First-principles data

MACE-MPA-0 (machine-learned potential) predicts that Ru3Co5 [Pmm2] (+3% biaxial strain in the (010) plane) has a volume of 12.7 Å³/atom.

In the lab, Au (Fm-3m) shows a volume of 16.88 Å³/atom (293 K, diffraction). PBE gives bcc gold a volume of 18.0 Å³/atom.

AM05 gives hexagonal Cs2Zn3N2S [#191] a mean electron effective mass of 0.23 m_e.

Experiment gives MnTe (P63/mmc) a = 4.12, c = 6.69 Å (NiAs type). Experiment gives MnTe (α, NiAs type, P63/mmc) a density of 6.08 g/cm³ (293 K, X-ray unit cell volume). PBEsol predicts that hexagonal manganese monotelluride (MnTe) [#194] has a lattice constant a of 3.972 Å, a density of 7.167 g/cm³, a mean distance to the nearest neighbour of 2.767 Å, a shortest distance from Te to its first shell of neighbours of 2.767 Å and a longest distance from Te to its first shell of neighbours of 2.767 Å.

WC gives rhombohedral Ru6GeAs [#166] (remark: doubtful: it includes the strain energy of another functional's geometry) a formation energy of 0.22 eV/atom.

When unstrained ZrO2 (baddeleyite, P21/c) is measured, the size of the birefringence is 0.07 (single crystal, at 589 nm). When unstrained ZrO2 (phase not stated) is measured, the electronic permittivity is 4.8 (refractive index squared) and the refractive index is 2.13. PBEsol predicts that anatase-type zirconium(IV) oxide (-0.5% uniaxial strain along [001]) has a lowest optical phonon at the zone centre (negative if imaginary) of 128.8 cm⁻¹, a mean electronic relative permittivity of 4.479, a long-wavelength refractive index (mean over directions) of 2.116 and a birefringence (extraordinary less ordinary index) of -0.050.

SevenNet-l3i5 (machine-learned potential) predicts that monoclinic InGa2AlO6 [#8] (+1% uniaxial strain along [010]) has a volume of 11.5 Å³/atom.

PET-MAD-S 1.6 (machine-learned potential) predicts that cubic Rb2AuGaBr6 [#225] has a formation energy of -1.26 eV/atom.

PBE gives monoclinic Nb2CN [#12] a shortest distance from N to its first shell of neighbours of 2.217 Å and a longest distance from N to its first shell of neighbours of 2.291 Å.

As measured, Y2Ti2O5S2 (I4/mmm) at ambient pressure has a band gap of 1.9 eV. rev-vdW-DF2 predicts that tetragonal yttrium titanium oxysulfide (Y2Ti2O5S2) [#139] (at 4 GPa) has a calculated smallest direct gap of 0.751 eV.

Experimentally, unstrained BaTiO3 (cubic, Pm-3m) has a Young's modulus of 120 GPa (ceramic, above Tc), a C11 of 214 GPa, a C12 of 140 GPa and a C44 of 108 GPa (single crystal, paraelectric phase). Experimentally, unstrained BaTiO3 (tetragonal, P4mm) has a shear modulus of 67 GPa (293 K, polycrystal average from single-crystal data). BLYP gives cubic barium metatitanate (BaTiO3) [#221] (on the lattice of SrTiO3) a shear modulus (Hill average) of 126.8 GPa, a Young's modulus (Hill average) of 316.4 GPa, an elastic constant C11 of 365.0 GPa, an elastic constant C12 of 131.0 GPa and an elastic constant C44 of 133.8 GPa.

GW (G₀W₀@LDA) predicts that tetragonal ScAlN2 [#123] (+2.4% biaxial strain in the (100) plane, other dimensions held) has a calculated smallest direct gap of 1.736 eV.

r2SCAN predicts that In2AlAs2Sb [P3m1] (-1.6% biaxial strain in the (0001) plane) has a volume of 28.0 Å³/atom.

SevenNet-0+D3(BJ) (machine-learned potential) predicts that MgHg3S4 [Pm] has a volume of 25.1 Å³/atom.

MACE-MPA-0 (machine-learned potential) gives trigonal In2SeS [#164] (remark: doubtful: it includes the strain energy of another functional's geometry) a formation energy of -0.51 eV/atom.

PBE gives trigonal Pb4Bi2O9 [#164] (on the lattice of Pb4Nb2O9) a mean distance to the nearest neighbour of 2.253 Å and a mean distance from the Bi site to its 3 nearest neighbours of 2.069 Å.

Measurements on HfSi (FeB type, Pnma) find a density of 10.27 g/cm³. PBE predicts that orthorhombic hafnium monosilicide (HfSi) [#65] (started as Cmmm) has a lattice constant a of 3.890 Å, a lattice constant b of 4.763 Å, a lattice constant c of 3.811 Å, a density of 9.716 g/cm³, a mean distance to the nearest neighbour of 2.723 Å and a shortest distance from Hf to another atom of 2.723 Å.

SevenNet-l3i5 (machine-learned potential) predicts that tetragonal EuNi2Ge2 [#139] (-1% uniaxial strain along [110]) has an energy relative to the unstrained cell of 0.385 meV/atom and a uniaxial stress, positive in tension of -0.728 GPa.

PBE+D3(BJ) gives rhombohedral Bi3SbTe6 [#160] a calculated smallest direct gap of 0.161 eV.

PBE predicts that a two-dimensional crystal of W2Mo2Se3STe4 (+1% biaxial strain in its plane) (remark: doubtful) has an electron affinity of 4.32 eV.

PBE predicts that trigonal LiFeS2 [#164] (+5.4% shear strain between [0001] and [1-100]) has a density of states within about 0.2 eV of the Fermi level of 0.834 states/eV per atom, a mean Fermi velocity of 1.319 10⁵ m/s, a spin polarisation near the Fermi level of -93.02 % and a largest spin moment on one atom of 0.882 μB.

PBEsol gives Ba2ZrSnO6 [P4/mmm] a formation energy of -2.87 eV/atom.

SevenNet-l3i5 (machine-learned potential) predicts that cubic K2CuBiCl6 [#225] (remark: without LO-TO splitting) has a highest zone-center phonon frequency of 260 cm-1.

PET-OMat-S (machine-learned potential) gives SrTiO3 [R3m] a lowest optical phonon at the zone centre (negative if imaginary) of 104.0 cm⁻¹.